MS2 run on Rb₂SiF₆ in Fm3̄m finished: computed smallest direct gap = 7.833 eV
rev-vdW-DF2 run on In₂SnTe₄ in R3̄m finished: density of states within about 0.2 eV of the Fermi level = 0.347 states/eV per atom
PBEsol run on SiGe in Pmma, -3% biaxial strain in the (010) plane, other dimensions held finished: lowest optical phonon at the zone centre (negative if imaginary) = 79.29 cm⁻¹
PBEsol run on MoNbTiSi₆ in P2, +1.2% biaxial strain in the (001) plane finished: volume = 14.1 Å³/atom
PBEsol run on alpha-NiS finished: density of states within about 0.2 eV of the Fermi level = 0.620 states/eV per atom, mean Fermi velocity = 3.684 10⁵ m/s, Drude plasma energy (mean over directions) = 4.674 eV, Drude plasma energy (in the basal plane) = 4.044 eV, Drude plasma energy (along c) = 5.729 eV, resistivity times mean free path, ρλ (mean over directions) = 10.51 10⁻¹⁶ Ω m²
rev-vdW-DF2 run on Sn₃GeSe₈ in C2/m finished: energy relative to the P-3m1 order = -0.062 meV/atom
PBEsol run on MoCrN₃F₃ in Cm finished: formation energy = -0.99 eV/atom
PBE run on Mo₃B in Cmcm (remark: doubtful: it includes the strain energy of another functional's geometry) finished: formation energy = -0.19 eV/atom
PBE run on rock-salt GeSe in Fm3̄m finished: shear modulus (Hill average) = 43.58 GPa, Young's modulus (Hill average) = 104.3 GPa, elastic constant C11 = 157.6 GPa, elastic constant C12 = 7.25 GPa, elastic constant C44 = 29.74 GPa, Poisson's ratio (Hill average) = 0.197
MACE-MPA-0 (machine-learned potential) run on SbO in Pm-3m finished: volume = 17.0 Å³/atom
SevenNet-0 (machine-learned potential) run on Ru2Co3Zn5 in P-6m2 finished: lowest optical phonon at the zone centre (negative if imaginary) = 14.98 cm⁻¹
PBEsol+D3 run on 2H-GaSb, +3.38% shear strain between [1-100] and [11-20] finished: computed band gap = 0.00 eV; vs lab value: GaSb (P63mc): band gap 0.84 eV (nanostructure, monochromated valence EELS onset)
PET-MAD-S 1.6 (machine-learned potential) run on Ge2BiSb3Te8 in C222 finished: lowest optical phonon at the zone centre (negative if imaginary) = -120.7 cm⁻¹
SevenNet-l3i5 (machine-learned potential) run on Cd5Zn2O7 in C2/m finished: volume = 12.7 Å³/atom
PW91 run on Na2Re2AsP in P4mm, +3% biaxial strain in the (001) plane finished: density of states within about 0.2 eV of the Fermi level = 0.603 states/eV per atom, energy relative to the unstrained cell = 18.41 meV/atom, mean in-plane stress, positive in tension = 4.974 GPa
PBEsol run on TiCrCN in Pmmm finished: density of states within about 0.4 eV of the Fermi level = 0.181 states/eV per atom, largest spin moment on one atom = 2.524 μB
PW91 run on Al₃InO₆ in Cm, +1% biaxial strain in the (001) plane (remark: doubtful: it includes the strain energy of another functional's geometry) finished: energy relative to the unstrained cell = 2.286 meV/atom
r2SCAN run on HfAl₂SrO₆ in I4̄2m finished: formation energy = -3.29 eV/atom
PBE0@PBE run on AlGa₅Sb₆ in P3m1 finished: computed band gap = 1.36 eV
HSE06@PBE run on BaCl2 in P-62m finished: computed band gap = 5.89 eV
PBEsol run on Bi₄CuAu₃ in P2/m finished: density of states within about 0.2 eV of the Fermi level = 0.405 states/eV per atom
PET-OMAD-S (machine-learned potential) run on ZrN in P6₃/mmc, -3% biaxial strain in the (0001) plane finished: volume = 11.3 Å³/atom; vs lab value: unstrained ZrN (Fm-3m): volume 11.99 Å³/atom (diffraction)
PBE run on Nb₄ZrC₂N₃ in R3m finished: volume = 11.4 Å³/atom
AM05 run on V₈Ni₃Co in Pm3̄m finished: density of states within about 0.4 eV of the Fermi level = 1.732 states/eV per atom, spin polarisation near the Fermi level = 0.31 %, largest spin moment on one atom = 0.032 μB
r2SCAN run on PbSi₃C₂Ge₂ in P3m1 (remark: doubtful: it includes the strain energy of another functional's geometry) finished: formation energy = 0.19 eV/atom
PBEsol run on Ge3Hf3N8 in C2 finished: mean distance from the Hf site to its 4 nearest neighbours = 2.084 Å
PBE run on Zn₃MgO₄ in I4̄2m, +0.75% biaxial strain in the (001) plane (remark: without LO-TO splitting) finished: highest zone-center phonon frequency = 515 cm-1
PBE run on Ti3TlC in Pm-3m finished: volume = 15.5 Å³/atom
RPBE run on CGeSi in P3m1 finished: density of states within about 0.4 eV of the Fermi level = 0.153 states/eV per atom
LAK run on PdCoSbAs in Pmm2, +2.4% biaxial strain in the (001) plane (remark: doubtful: the k-mesh, or the interpolation on it, may be too coarse) finished: density of states within about 0.2 eV of the Fermi level = 0.551 states/eV per atom
r²SCAN+D3(BJ) run on In₄YN₅ in C2/m finished: formation energy = -0.42 eV/atom
rev-vdW-DF2 run on YbGePCl in R3m finished: mean electron effective mass = 0.39 m_e